Within PET-MAD-S 1.6+D3(BJ) (machine-learned potential), BaAsTe₂F [#12] (remark: doubtful: it relaxed to a cell whose proportions differ from the given one's by over 8%) is found to have a formation energy of -1.7 eV/atom.
Mn3FeHg2Al2 [Fmmm] (on the lattice of Mn3FeZn2Al2) was studied in optPBE-vdW, where its calculated band gap equals 0.0 eV.
Hf₄CO [#47] was studied in r²SCAN, where its density of states within about 0.4 eV of the Fermi level equals 0.407 states/eV per atom and its energy relative to the I41md order equals 11.35 meV/atom.
Within PBEsol, EuRu₄Sb₁₂ [#204] is found to have a magnetic moment of 0.4 μB/atom. Measurements on EuRu4Sb12 (Im-3) find a saturation moment per atom of 0.4294 μB (1.8 K, magnetisation).
CuGe₂SSe₂ [#156] was studied in PBEsol, where its density equals 6.007 g/cm³, its mean distance to the nearest neighbour equals 2.600 Å, its lattice constant a equals 3.736 Å, its lattice constant c equals 18.24 Å and its mean distance from the Cu site to its 6 nearest neighbours equals 2.556 Å.
Within MACE-MPA-0 (machine-learned potential), Cd₄ZnS₃Te₂ [#8] (remark: without LO-TO splitting) is found to have a highest zone-center phonon of 257 cm-1.
Within rev-vdW-DF2, GeH₃F₂NOS [#2] (at 0.5 gigapascals) (remark: doubtful) is found to have a hole mass (harmonic mean over directions) of 4.481 m_e.
RhTeCl [#12] (shear strain of +2.4% between the [001] and [010] directions) was studied in rev-vdW-DF2 (remark: doubtful), where its electron effective mass equals 0.42 m_e.
W₂CrS₄Se₂ [#156] was studied in BLYP, where its calculated band gap equals 0.5 eV.
Within rVV10, Si3H12AlN [R3m] is found to have a formation energy of -0.1 eV/atom.
NbWIr6 [P-6m2] was studied in LAK, where its density of states within about 0.2 eV of the Fermi level equals 0.429 states/eV per atom.
MnAg2Ga [P4/mmm] (on the lattice of MnCu2Ga) was studied in PBEsol, where its mean distance to the nearest neighbour equals 2.544 Å and its mean distance from the Ag site to its 12 nearest neighbours equals 2.585 Å.
CsHgTlCl₆ [#149] was studied in PET-OMAD-S (machine-learned potential), where its elastic constant C44 equals 5.30 GPa, its Poisson's ratio (Hill average) equals 0.369, its longitudinal speed of sound in a polycrystal equals 2.316 km/s, its transverse speed of sound in a polycrystal equals 1.056 km/s and its elastic Debye temperature equals 109.0 K.
Within HSE06, ZnTiN₂ [#122] (remark: doubtful: it includes the strain energy of another functional's geometry) is found to have a formation energy of -1.0 eV/atom.
Ti₂TaVN₂ [#99] (-1% equibiaxial strain in (100)) was studied in r²SCAN, where its reflectance at 589 nm equals 54.08 %, its refractive index at 589 nm equals 2.855, its extinction coefficient at 589 nm equals 3.163, its refractive index at 193 nm equals 1.715 and its extinction coefficient at 193 nm equals 2.342.
Within LDA, MgTe [#216] is found to have an onset of strong absorption (10 per μm) of 3.434 eV, a reflectance at 589 nm of 22.09 %, a refractive index at 589 nm of 2.774, an extinction coefficient at 589 nm of 0.000, a refractive index at 193 nm of 1.411 and an extinction coefficient at 193 nm of 2.526.
Ag₅RhPt₂ [#156] (same cell size and shape as Fe₅RhPt₂) was studied in r2SCAN-L, where its density of states within about 0.2 eV of the Fermi level equals 0.581 states/eV per atom.
Within BEEF-vdW, LiScNbCoCu₂Al₃ [#6] is found to have a volume of 15 Å³/atom.
Within HSE06, Ca₄Zr₄O₁₁ [#38] (same cell size and shape as Sr₄Zr₄O₁₁) is found to have a calculated smallest direct gap of 1.294 eV.
Within r²SCAN, Ag₂CoAl₃ [#123] is found to have an elastic constant C13 of 118.9 GPa, an elastic constant C33 of 129.8 GPa, an elastic constant C44 of 79.58 GPa, a largest spin moment on one atom of 0.974 μB, a Poisson's ratio (Hill average) of 0.341 and a longitudinal speed of sound in a polycrystal of 5.252 km/s.
Li₂TlGaSe₄ [#39] was studied in OFR2, where its electron effective mass equals 0.22 m_e.
Within HSE06, Ba₃IrO₆ [#12] (+1.2% equibiaxial strain in (010)) is found to have a calculated band gap of 1.7 eV.
Within PBEsol, Ti₆IrCo [#139] is found to have a calculated band gap of 0.0 eV.
Within r2SCAN50, MoBiF₆ [#148] is found to have a magnetic moment of 0.4 μB/atom.
Within r²SCAN, MnB₄ [#71] (shear strain of +3% between the [001] and [100] directions) is found to have a density of states within about 0.2 eV of the Fermi level of 0.099 states/eV per atom, a spin polarisation near the Fermi level of -21.18 %, a largest spin moment on one atom of 0.716 μB, an energy relative to the unstrained cell of 5.084 meV/atom and a shear stress of 7.451 GPa.
CdLaAu₂Zn₂ [#164] was studied in BLYP, where its density of states within about 0.2 eV of the Fermi level equals 0.537 states/eV per atom.
Within LDA, RbLiH2Br2Cl2 [C2] (-2.4% uniaxial strain along [010]) is found to have a calculated smallest direct gap of 4.363 eV.
Pd₂Bi [#36] (same cell size and shape as Pd₂Sb) was studied in HSE06, where its calculated band gap equals 0.0 eV. In the lab, unstrained Pd2Bi (phase not stated) shows a band gap of 0 eV (a metal, no gap).
Within PBEsol, MgZn₃Hg₂Te₆ [#5] (-1.6% equibiaxial strain in (001)) is found to have a hole mass (harmonic mean over directions) of 0.148 m_e, an energy relative to the unstrained cell of 2.611 meV/atom and a mean in-plane stress, positive in tension of -0.837 GPa.
LaYSbBi [#160] (-1% [112̄0] uniaxial strain) was studied in r²SCAN, where its density of states within about 0.2 eV of the Fermi level equals 0.107 states/eV per atom, its energy relative to the unstrained cell equals 0.749 meV/atom and its uniaxial stress, positive in tension equals -0.710 GPa.
Within PBEsol, AgZn₂GaSe₄ [#121] is found to have a calculated smallest direct gap of 0.683 eV.
Within PBEsol, GaVSe4 [Pnc2] is found to have a lowest optical phonon at the zone centre (negative if imaginary) of 46.16 cm⁻¹.